Calculated properties

Calculations on CrN2 (chromium nitride) (P63/mmc, hexagonal) with DFT (PBEsol) yield a volume of 7.7 Å³ per atom.
Experiment gives unstrained CdS (P63mc) a volume of 25.12 Å³/atom (diffraction). With mBEEF, we obtain for wurtzite CdS (P63mc, hexagonal) (-0.5% uniaxial strain along [1-100]) a volume of 25.8 Å³ per atom.
Measurements on Cu3P (P63cm) find a volume of 12.61 Å³/atom (diffraction). Calculations on Cu3P (copper phosphide) (Pm-3m, cubic) with DFT (PBEsol) yield a volume of 20.1 Å³ per atom.
With MS-PBEl, we obtain for ZrHg2Sb (I-4m2) a volume of 22.1 Å³ per atom.
Calculations on intermetallic Fe3MnPtNi7 (Pmmm, orthorhombic) with DFT (PBEsol) yield a volume of 11.2 Å³ per atom.
Calculations on La4AsPTe2 (Pmm2) (-1% biaxial strain in the (001) plane) with PET-MAD-S 1.6 (machine-learned potential) yield a volume of 31.0 Å³ per atom.
Calculations on Ge2Si5C (P3m1, trigonal) (at 6 GPa) with PET-MAD-S 1.6 (machine-learned potential) yield a volume of 17.1 Å³ per atom.
Calculations on Sr2NbO4 (strontium niobium oxide) (I4/mmm, tetragonal) with SCAN+rVV10 yield a volume of 14.5 Å³ per atom.
With DFT (PBEsol), we obtain for TiMoCN (R3m) a volume of 9.8 Å³ per atom.
With SevenNet-l3i5 (machine-learned potential), we obtain for Y4S3O4 (Amm2, orthorhombic) a volume of 17.3 Å³ per atom.
Calculations on B5AlSb3As3 (P3m1, trigonal) with DFT (PBEsol) yield a volume of 16.9 Å³ per atom.
With DFT (r2SCAN), we obtain for Cs2ScI5 (P4/mmm) (+0.75% uniaxial strain along [001]) a volume of 51.1 Å³ per atom.
As measured, unstrained PdS2 (Pbca) has a volume of 18.99 Å³/atom (diffraction). Calculations on PdS2 (palladium sulfide) (Pnnm, orthorhombic) (+3.6% biaxial strain in the (100) plane) with DFT (PBEsol) yield a volume of 17.7 Å³ per atom.
In the lab, PtS2 (P-3m1) shows a volume of 18.26 Å³/atom (diffraction). With HSE06+D3, we obtain for PtS2 (platinum sulfide) (R-3m, rhombohedral) a volume of 21.8 Å³ per atom.
Calculations on Co2Ni2Cu3 (Imm2) with DFT (r2SCAN) yield a volume of 11.0 Å³ per atom.
Calculations on intermetallic TiIrGa (P63/mmc, hexagonal) with DFT (LDA) yield a volume of 14.2 Å³ per atom.
With DFT (LDA), we obtain for BaPt2P (barium platinum phosphide) (I41/amd, tetragonal) (+1.5% biaxial strain in the (110) plane) a volume of 25.4 Å³ per atom.
Calculations on intermetallic PtAg3Cu4 (Pmm2, orthorhombic) (+1.5% biaxial strain in the (010) plane) with EAM (force field) yield a volume of 14.5 Å³ per atom.
Calculations on Na2AuGaF6 (C2/m) with DFT (r2SCAN) yield a volume of 14.0 Å³ per atom.
With DFT (r2SCAN), we obtain for MgCo2BiO6 (magnesium cobalt bismuth oxide) (R3, rhombohedral) (-3% biaxial strain in the (0001) plane) a volume of 9.8 Å³ per atom.
With rev-vdW-DF2, we obtain for AlBN2 (Aem2, orthorhombic) a volume of 10.1 Å³ per atom.
With DFT (PBEsol), we obtain for Ta7Pt6 (R-3m) (-1.5% uniaxial strain along [11-20]) a volume of 16.4 Å³ per atom.
Calculations on Ge6Si5C5 (Cm) (at 2 GPa) with SevenNet-0 (machine-learned potential) yield a volume of 14.4 Å³ per atom.
With vdW-DF3-opt2, we obtain for Pb4Hg2Se5Te (P-3m1, trigonal) a volume of 28.0 Å³ per atom.
Calculations on intermetallic Ti3In (Cmcm, orthorhombic) with PET-OMat-S (machine-learned potential) yield a volume of 18.2 Å³ per atom.
Calculations on Co2Ag2Cu3 (R3m) (at 3 GPa) with PET-OMat-S (machine-learned potential) yield a volume of 13.1 Å³ per atom.
With hybrid DFT (HSE06), we obtain for Ba2GaFe3O8 (barium gallium iron oxide) (P3, trigonal) (remark: not the ground state) a volume of 16.5 Å³ per atom.
With DFT (PBEsol), we obtain for intermetallic Ti5Mo3 (P4/mmm, tetragonal) (-1.5% uniaxial strain along [001]) a volume of 15.7 Å³ per atom.
Calculations on B6PBi3Sb2 (P3m1) with SevenNet-0 (machine-learned potential) yield a volume of 18.8 Å³ per atom.
Calculations on CsReCl6 (cesium rhenium chloride) (R-3m, rhombohedral) with DFT (PBEsol) yield a volume of 29.8 Å³ per atom.
With PET-OMat-S (machine-learned potential), we obtain for intermetallic MgTiRh4Zn2 (P4/mmm, tetragonal) (P4/mmm order with 100% unlike pairs) a volume of 14.3 Å³ per atom.
With hybrid DFT (HSE06), we obtain for intermetallic Pt2PbGa2 (P63/mmc, hexagonal) a volume of 19.3 Å³ per atom.